{"formula": "As6Ga7P", "sg": "R3, rhombohedral", "xc": "DFT-PBEsol", "heat of formation [eV per atom]": -0.33}
{"formula": "WMoO2S2", "sg": "P-6m2", "xc": "rSCAN", "remark": "doubtful: it includes the strain energy of another functional's geometry", "heat of formation [eV per atom]": -1.35}
{"formula": "HgI2NP", "sg": "Amm2, orthorhombic", "xc": "PET-OMat-S (machine-learned potential)", "remark": "doubtful: it includes the strain energy of another functional's geometry", "heat of formation [eV per atom]": 0.12}
{"formula": "Al3Cd5", "sg": "Amm2, orthorhombic", "xc": "DFT (LDA)", "remark": "doubtful: it includes the strain energy of another functional's geometry", "heat of formation [eV per atom]": 0.10}
{"formula": "GaO6SbSr2", "sg": "P4/mmm, tetragonal", "xc": "DFT (r2SCAN)", "heat of formation [eV per atom]": -2.43}
{"formula": "MoNbCrN3", "sg": "Imm2", "xc": "optB88-vdW", "remark": "doubtful: it includes the strain energy of another functional's geometry", "heat of formation [eV per atom]": -0.91}
{"formula": "InO3Sc", "sg": "Cm, monoclinic", "xc": "DFT-PBE", "heat of formation [eV per atom]": -2.45}
{"formula": "Au2PPbSb", "sg": "Amm2, orthorhombic", "xc": "DFT-PBE", "heat of formation [eV per atom]": 0.00}
{"formula": "GeTe", "sg": "F-43m, cubic", "xc": "DFT-PBE", "heat of formation [eV per atom]": 0.16, "measured": "GeTe (R3m): formation enthalpy -7.8 kcal/mol (298 K)"}
{"formula": "Ca2O8TeW", "sg": "I-4, tetragonal", "xc": "DFT-PBEsol", "heat of formation [eV per atom]": -2.27}
{"formula": "GeSi3Ti3V", "sg": "Pm, monoclinic", "xc": "DFT-PBEsol", "heat of formation [eV per atom]": -0.68}
{"formula": "Al2InN5Sc2", "sg": "C2/m, monoclinic", "xc": "PET-MAD-S 1.6+D3(BJ) (machine-learned potential)", "heat of formation [eV per atom]": -1.45}
{"formula": "MoNa2O6Sn", "sg": "R-3, rhombohedral", "xc": "DFT-PBEsol", "heat of formation [eV per atom]": -1.90}
{"formula": "HSbTe3", "sg": "R-3", "xc": "PET-OMat-S (machine-learned potential)", "heat of formation [eV per atom]": 0.21}
{"formula": "N3Nb2Ta", "sg": "I4/mmm, tetragonal", "xc": "DFT (r2SCAN)", "heat of formation [eV per atom]": -1.11}
{"formula": "AlCuP4Sn2", "sg": "I-4, tetragonal", "xc": "DFT-PBEsol", "heat of formation [eV per atom]": -0.21}
{"formula": "CoMoSi2", "sg": "P4/mmm, tetragonal", "xc": "MACE-MPA-0 (machine-learned potential)", "heat of formation [eV per atom]": -0.26}
{"formula": "In6Te7", "sg": "P21/m", "xc": "DFT (r2SCAN)", "remark": "doubtful: it includes the strain energy of another functional's geometry", "heat of formation [eV per atom]": -0.37}
{"formula": "tetragonal KNbO3", "xc": "DFT-PBEsol", "heat of formation [eV per atom]": -2.64, "measured": "KNbO3 (orthorhombic perovskite, Amm2): formation enthalpy -1336 kJ/mol (powder, 298 K, oxide melt solution calorimetry with thermochemical cycle)"}
{"formula": "Cd4Hg2SSe5", "sg": "P3m1, trigonal", "xc": "DFT (LDA)", "heat of formation [eV per atom]": -0.44}
{"formula": "Ge3Mn2Ni2Sc4", "sg": "Cmcm, orthorhombic", "xc": "DFT-PBE", "heat of formation [eV per atom]": -0.46}
{"formula": "CGeTa2", "sg": "Immm, orthorhombic", "xc": "DFT-PBEsol", "remark": "doubtful: it includes the strain energy of another functional's geometry", "heat of formation [eV per atom]": -0.22}
{"formula": "NbTe4W", "sg": "P-3m1, trigonal", "xc": "rev-vdW-DF2", "heat of formation [eV per atom]": -0.24}
{"formula": "AlGa2N4Y", "sg": "P-42m, tetragonal", "xc": "PET-OMat-S (machine-learned potential)", "heat of formation [eV per atom]": -0.85}